rocksalt BAs
functional: GGA-PBEsol
B0: 145 GPa
measured: BAs (zinc blende, F-43m): bulk modulus 148 GPa

SnGe2Te3 in Immm
functional: WC
heat of formation: -0.16 eV per atom